{"formula": "tetragonal AuZrP2", "sg": "No. 129", "case": "keeping the CuZrP2 lattice", "xc": "MS-B86bl", "mean density of states in a window of roughly ±0.2 eV centred on EF [states/eV per atom]": 0.326}
{"formula": "cubic Mn2FeAs", "sg": "No. 216", "case": "-0.5% [111] uniaxial strain", "xc": "r²SCAN", "remark": "doubtful", "mean density of states in a window of roughly ±0.2 eV centred on EF [states/eV per atom]": 0.433, "average Fermi velocity [10⁵ m/s]": 2.733, "spin polarisation of the electronic states near the Fermi level [%]": 98.06, "maximum atom-resolved spin moment [μ_B]": 3.004}
{"formula": "GeIrF6", "sg": "R-3", "xc": "r²SCAN", "mean density of states in a window of roughly ±0.2 eV centred on EF [states/eV per atom]": 0.315}
{"formula": "TiNb4C4", "sg": "I4/m", "case": "-2% uniaxial strain along [110]", "xc": "vdW-DF-C09", "mean density of states in a window of roughly ±0.2 eV centred on EF [states/eV per atom]": 0.466}
{"formula": "PtVGeSi", "sg": "P4mm", "case": "on the lattice of PtNiGeSi", "xc": "TM", "mean density of states in a window of roughly ±0.2 eV centred on EF [states/eV per atom]": 0.668, "average Fermi velocity [10⁵ m/s]": 2.944}
{"formula": "monoclinic SiSe", "sg": "No. 8", "case": "keeping the SiTe lattice", "xc": "DFT-LDA", "mean density of states in a window of roughly ±0.2 eV centred on EF [states/eV per atom]": 0.073}
{"formula": "hexagonal WC", "case": "+0.75% biaxial strain parallel to (11-20)", "xc": "HSEsol", "mean density of states in a window of roughly ±0.2 eV centred on EF [states/eV per atom]": 0.087, "strain energy [meV per atom]": 3.590, "mean in-plane stress σ∥ (positive = tensile) [GPa]": 7.499}
{"formula": "monoclinic Sn5SiC4", "sg": "No. 8", "case": "under an applied pressure of 8 GPa", "xc": "r²SCAN", "mean density of states in a window of roughly ±0.2 eV centred on EF [states/eV per atom]": 0.302}
{"formula": "tetragonal La2Pd4Al3Si", "sg": "No. 115", "xc": "optB86b-vdW", "remark": "doubtful", "mean density of states in a window of roughly ±0.2 eV centred on EF [states/eV per atom]": 0.629}
{"formula": "tetragonal ScPt2Cd", "sg": "No. 123", "case": "under an applied pressure of 10 GPa", "xc": "WC", "mean density of states in a window of roughly ±0.2 eV centred on EF [states/eV per atom]": 0.269, "average Fermi velocity [10⁵ m/s]": 7.840}
{"formula": "tetragonal TaNbO", "sg": "No. 99", "xc": "N12-SX", "mean density of states in a window of roughly ±0.2 eV centred on EF [states/eV per atom]": 0.401}
{"formula": "MnCo2Ge", "sg": "Fm-3m", "expt.": "ordered moment = 3.25 μB (for Mn, XMCD)", "xc": "SCAN", "mean density of states in a window of roughly ±0.2 eV centred on EF [states/eV per atom]": 0.335, "average Fermi velocity [10⁵ m/s]": 5.132, "spin polarisation of the electronic states near the Fermi level [%]": 79.25, "maximum atom-resolved spin moment [μ_B]": 3.218}
{"formula": "tetragonal Ba3SrMg4", "sg": "No. 123", "case": "+3% [001] uniaxial strain", "xc": "DFT-LDA", "mean density of states in a window of roughly ±0.2 eV centred on EF [states/eV per atom]": 0.770, "uniaxial tensile stress (negative in compression) [GPa]": 0.459}
{"formula": "tetragonal CoPtSi", "sg": "No. 129", "case": "under uniaxial strain of -2.25% in the [001] direction, other dimensions fixed", "xc": "GGA-PBEsol", "mean density of states in a window of roughly ±0.2 eV centred on EF [states/eV per atom]": 0.760, "strain energy [meV per atom]": 7.724, "uniaxial tensile stress (negative in compression) [GPa]": -9.084}
{"formula": "3R-TaS2", "sg": "R3m", "case": "+0.5% biaxial strain in the (0001) plane", "xc": "BEEF-vdW", "mean density of states in a window of roughly ±0.2 eV centred on EF [states/eV per atom]": 0.822, "average Fermi velocity [10⁵ m/s]": 2.421, "strain energy [meV per atom]": 0.730, "mean in-plane stress σ∥ (positive = tensile) [GPa]": 1.170}
{"formula": "monoclinic TaTi3P4", "sg": "No. 5", "case": "under an applied pressure of 16 GPa", "xc": "DFT-LDA", "mean density of states in a window of roughly ±0.2 eV centred on EF [states/eV per atom]": 0.874}